Computed values

Within r2SCAN, the Cu-Zn-Al compound Cu6ZnAl3 in P21/m, no. 11 is found to have a shear modulus of 60 GPa and a Young's modulus of 157 GPa.
ordered HgTe0.5S0.5 in R3m, no. 160 was studied in r2SCAN+rVV10, where its shear modulus equals 9 GPa and its Young's modulus equals 24 GPa.
Within r2SCAN+U, Cs2Fe2ZrMo6O24 in P-1, no. 2 is found to have a shear modulus of 18 GPa and a Young's modulus of 45 GPa.
calcium scandium tin oxide (Ca2Sc2Sn2O) in I4/mmm, no. 139 was studied in r2SCAN+rVV10, where its shear modulus equals 44 GPa and its Young's modulus equals 108 GPa.
Within r2SCAN+rVV10, Sc5Sb3Te2 in Immm, no. 71 is found to have a shear modulus of 42 GPa and a Young's modulus of 106 GPa.
ordered Zr0.5Ti0.5Zn in Fm-3m, no. 225 was studied in r2SCAN, where its shear modulus equals 53 GPa and its Young's modulus equals 137 GPa.
Within PBEsol, TiTa2Nb2 in C2/m is found to have a shear modulus of 43 GPa and a Young's modulus of 119 GPa.
Ta2Si in I4/mcm was studied in r2SCAN, where its shear modulus equals 124 GPa and its Young's modulus equals 315 GPa.
titanium vanadium oxide (TiV3O9) in Cc, no. 9 was studied in r2SCAN+U, where its shear modulus equals 29 GPa and its Young's modulus equals 71 GPa.
Within r2SCAN, pyrochlore lutetium pyrogermanate is found to have a shear modulus of 131 GPa and a Young's modulus of 329 GPa.
cubic Laves phase GdNi2 was studied in r2SCAN, where its shear modulus equals 49 GPa and its Young's modulus equals 131 GPa.
Mg2Sn3O8 in P63mc was studied in r2SCAN, where its shear modulus equals 63 GPa and its Young's modulus equals 163 GPa.
the Hf-Ag-Au compound Hf2Ag2Au in Cmcm, no. 63 was studied in r2SCAN, where its shear modulus equals 45 GPa and its Young's modulus equals 121 GPa.
scandium selenide (Sc5Se4) in I4/m, no. 87 was studied in r2SCAN, where its shear modulus equals 26 GPa and its Young's modulus equals 68 GPa.
Within r2SCAN, bismuth copper oxide (BiCu3O6) in Cmmm, no. 65 is found to have a shear modulus of 61 GPa and a Young's modulus of 163 GPa.
barium niobium tungsten oxide (Ba4Nb2WO12) in R3m, no. 160 was studied in r2SCAN, where its shear modulus equals 62 GPa and its Young's modulus equals 158 GPa.
Within r2SCAN, ScAsO3 in Pnma, no. 62 is found to have a shear modulus of 72 GPa and a Young's modulus of 183 GPa.
As measured, V (Im-3m) has a shear modulus of 46.7 GPa (A2) and a Young's modulus of 132 GPa. Within r2SCAN+rVV10, V in Im-3m is found to have a shear modulus of 31 GPa and a Young's modulus of 88 GPa.
the Y-Co-In compound Y6Co2In in Immm, no. 71 was studied in r2SCAN, where its shear modulus equals 30 GPa and its Young's modulus equals 77 GPa.
the Mg-Pd-Bi compound Mg3Pd4Bi in R-3m, no. 166 was studied in PBEsol, where its shear modulus equals 32 GPa and its Young's modulus equals 88 GPa.
Experiment gives HgSe (F-43m) a shear modulus of 14.8 GPa (isotropic average of measured elastic constants). Within r2SCAN+rVV10, zinc-blende mercuric selenide is found to have a shear modulus of 12 GPa and a Young's modulus of 35 GPa.
Within r2SCAN, the Co-Ru compound CoRu in Pmma, no. 51 is found to have a shear modulus of 131 GPa and a Young's modulus of 334 GPa.
Within r2SCAN, the Ti-In compound Ti2In in P-3m1, no. 164 is found to have a shear modulus of 54 GPa and a Young's modulus of 139 GPa.
Ca3WO6 in R-3 was studied in r2SCAN, where its shear modulus equals 53 GPa and its Young's modulus equals 139 GPa.
Within r2SCAN, strontium iridium boride (SrIr6B4) in P6/mmm, no. 191 is found to have a shear modulus of 111.7 GPa and a Young's modulus of 289 GPa.
Within r2SCAN, CoTa6C3S6 in C2/m, no. 12 is found to have a shear modulus of 82 GPa and a Young's modulus of 200 GPa.
scheelite-type bismuth(III) arsenate was studied in r2SCAN, where its shear modulus equals 43 GPa and its Young's modulus equals 117 GPa.
YGeTe3 in R-3, no. 148 was studied in r2SCAN+rVV10, where its shear modulus equals 15 GPa and its Young's modulus equals 38 GPa.
Mg2Si2SbP3 in C2, no. 5 was studied in r2SCAN, where its shear modulus equals 33 GPa and its Young's modulus equals 84 GPa.
Zr4AsTe5 in C2/m, no. 12 was studied in r2SCAN+rVV10, where its shear modulus equals 38 GPa and its Young's modulus equals 94 GPa.
Within r2SCAN, iron gallium germanide (Fe3GaGe2) in P6/mmm, no. 191 is found to have a shear modulus of 78 GPa and a Young's modulus of 194 GPa.
the Sc-Pd compound ScPd in Pm-3m, no. 221 was studied in r2SCAN, where its shear modulus equals 40 GPa and its Young's modulus equals 109 GPa.